Calculated properties

MnTe (P63/mmc), (11-20) surface, 8.1 Å film by DFT (PBEsol) => work function 4.3 eV [measured: MnTe (P63mc): work function 4.2 eV (film, UPS)]
CsCl-type HgLa, neutral lanthanum monovacancy (V_La), 32-atom cell by DFT (PBE) (remark: doubtful) => density of states within about 0.4 eV of the Fermi level 1.125 states/eV per atom
BiSbI6 (R3, no. 146), free-standing 2D crystal, 2 layers by r2SCAN+D3(BJ) => ionization potential 6.3 eV
Cs4NaLiSb2Cl12 (I4/mmm) by DFT (r2SCAN) (remark: doubtful: it includes the strain energy of another functional's geometry) => energy of mixing from Cs2LiSbCl6 and Cs2NaSbCl6 in the P4/mmm structure -1.574 meV/atom
CuZrSiAs (P4/nmm, no. 129), hafnium dopant on a zirconium site (Hf_Zr), 1 in 8 by DFT (PBEsol) => density of states within about 0.4 eV of the Fermi level 0.190 states/eV per atom
ZnHgMgS3 (11-20) (P3m1, no. 156), 7.9 Å film by RPBE+U (remark: doubtful: it includes the strain energy of another functional's geometry) => surface energy 0.2 J/m²
Hg2STe (R3m), I substituting for Te, 1 in 7 by DFT (PBEsol) => lattice constant a 4.402 Å, lattice constant c 21.66 Å, mean distance from the doped site to its 4 nearest neighbours 3.050 Å, change in volume per atom 1.196 %
H4CdZnO4 (P2/m, no. 10), neutral hydrogen monovacancy (V_H) (site 2 of 2), 30-atom cell by DFT-LDA => net spin moment of the cell 0.999 μB, largest spin moment on one atom 0.403 μB
TiGe2O6 (001) (C2, no. 5), 11.6 Å film by r2SCAN+rVV10 (remark: doubtful: it includes the strain energy of another functional's geometry) => surface energy 0.9 J/m²
Al2GaInP4 (010) (Cm, no. 8), 7.9 Å film by LAK => electron affinity 4.0 eV
InN (110) (F-43m, no. 216), 14.3 Å film by hybrid DFT (HSE06) => electron affinity 4.9 eV [measured: InN (P63mc): electron affinity 5.8 eV]
Ge3N4 (I-43d), neutral Ge vacancy, 28-atom cell by optB86b-vdW => net spin moment of the cell 4.001 μB, largest spin moment on one atom 0.480 μB